Calculated properties

| Formula | Symmetry | Case | Method | Remark | Result | measured |
|---|---|---|---|---|---|---|
| FeIn4SbO10 | Pm | - | r2SCAN+U | - | magnetic moment per atom 0.00 μB per atom | - |
| Sr5P2O2 | P4_2/mbc | - | DFT-r2SCAN | - | theoretical band gap Eg 2.07 eV | - |
| LiBe4H3(BH4)6(110) surface | P4_2 | - | DFT-r2SCAN | perhaps lowered by a distortion | surface energy per unit area 0.05 J/m^2 | - |
| Ni3SnO5 | Cm | - | r2SCAN+U+rVV10 | - | highest magnetic moment on any atom 1.68 μB; magnetization 0.00 T; energy of the lowest non-ferromagnetic order relative to the ferromagnetic state -44 meV per magnetic atom | - |
| Zn3BN3 | P6_3/m | - | DFT-r2SCAN | - | magnetic moment per atom 0.00 μB per atom | - |
| SrSc12S19 | P6_3/mmc | - | DFT-HSE06 | - | theoretical minimum direct band gap 2.34 eV | - |
| wurtzite MnO | P63mc | - | r2SCAN+U | - | modulus of rigidity 26 GPa; modulus of elasticity in tension 72 GPa | MnO (cubic, Fm-3m): Young's modulus = 173 GPa (polycrystal, 293 K, isotropic average from single-crystal data); MnO (rock salt, Fm-3m): shear modulus = 68.9 GPa (single crystal, 303 K, Hill average from single-crystal constants, resonance) |
| Mn4Si3 | I222 | - | DFT-r2SCAN | - | formation energy from the elements -0.28 eV/atom | - |
| GeTe | R-3m | (0001) surface | r2SCAN+rVV10 | - | surface energy per unit area 0.14 J/m^2 | - |
| Ti8Tc3Ni5 | Pm-3m | - | DFT-r2SCAN | - | magnetic moment per atom 0.00 μB per atom | - |
| Ag2SiO3 | Aem2 | - | DD-r2SCANH with spin-orbit coupling | - | Eg^dir − Eg (DD-r2SCANH) 0.62 eV | - |
| Co3Ni | Pm-3n | - | DFT-r2SCAN | - | bulk modulus B0 214 GPa | - |
| GaTi3N2(10-10) surface | P6_3/mmc | - | DFT-r2SCAN | - | work function Φ 4.03 eV | - |
| Ni2ZrS4 | P2/m | - | r2SCAN+rVV10 | - | theoretical band gap Eg 0.30 eV | - |
| S | P4/n | - | rev-vdW-DF2 | - | formation energy from the elements 0.02 eV/atom | S (β (monoclinic), P21/c): formation enthalpy = 0.3 kJ/mol |
| 2H-Ge | - | - | DFT-r2SCAN | - | ρ_calc 5.28 g/cm³; energy relative to competing phases 16 meV atom⁻¹; cohesion energy 3.86 eV/atom | Ge (Fd-3m): cohesive energy = 3.88 eV per atom (sublimation energy); Ge (diamond cubic, Fd-3m): density = 5.323 g/cm³ (293 K) |
| VCoB8 | P2_1/c | - | DFT-r2SCAN | - | magnetic moment per atom 0.09 μB per atom | - |
| Sr4Ni2O7 | C2/m | - | DFT-r2SCAN | the magnetic order is undecided | magnetic moment per atom 0.16 μB per atom | - |
| Na2NiScO4 | P-1 | - | DFT-r2SCAN | - | ρ_calc 4.13 g/cm³; energy relative to competing phases 46 meV atom⁻¹; cohesion energy 4.99 eV/atom | - |
| Y3InN4 | P2/m | - | DFT-r2SCAN | - | magnetic moment per atom 0.00 μB per atom | - |
| LiFe3PdGa3Al2 | P4/nmm | double counting: fixed, kelvin: 600 | PBEsol+DMFT at 600 K with a fixed double counting | - | relative DMFT spectral weight of the magnetic ions at the poorer gap edge (taken as 0 for no gap or a gap set by a wide band) 0.00 % | - |
| rocksalt CdO(100) surface | - | - | DFT-r2SCAN | - | surface energy per unit area 0.77 J/m^2 | CdO (Fm-3m): mean surface energy = 0.5 J/m² (rough surface enthalpy from heat of dissolution of powder, heat of solution calorimetry) |
| AgSbO3 | Fd-3m | - | DFT-r2SCAN | - | magnetic moment per atom 0.00 μB per atom | - |
| AlSi2Bi | R3m | - | r2SCAN+rVV10 | - | magnetic moment per atom 0.00 μB per atom | - |
| Nb5Fe3 | P4/mmm | - | DFT-r2SCAN | - | highest magnetic moment on any atom 2.09 μB; magnetization 0.31 T; absolute spin polarisation at the Fermi level 16 %; energy of the lowest non-ferromagnetic order relative to the ferromagnetic state 17.7 meV per magnetic atom | - |
| Cu2PtRuO5 | P2/m | - | DFT-r2SCAN | - | formation energy from the elements -0.81 eV/atom | - |
| Cr5PdGa6 | Immm | - | DFT-r2SCAN | - | magnetic moment per atom 0.36 μB per atom | - |
| Ba2IrO5 | Pnma | - | DFT-r2SCAN | - | energy by which the lowest altermagnetic ordering is favored over its best non-AM competitor -54.5 meV per magnetic atom | - |
| B2CO | Amm2 | - | DFT-HSE06 | - | theoretical band gap Eg 2.19 eV | - |
| antiperovskite Mn3AgN | Pm-3m | - | DFT-r2SCAN | - | highest magnetic moment on any atom 3.30 μB; magnetization 1.96 T; absolute spin polarisation at the Fermi level 19 %; energy of the lowest non-ferromagnetic order relative to the ferromagnetic state 12 meV per magnetic atom | ordered moment = 3.1 μB (powder, for Mn, 4.2 K, neutron diffraction) |
| Ag2Ta2Se5 | P1 | - | r2SCAN+rVV10 | - | ρ_calc 7.95 g/cm³; energy relative to competing phases 76 meV atom⁻¹; cohesion energy 4.65 eV/atom; electronic density of states at the Fermi level N(EF) 0.36 per eV per atom | - |
| Cr4Sb2P3 | Pmn2_1 | - | r2SCAN+rVV10 | - | volume 17.0 Å^3/atom | - |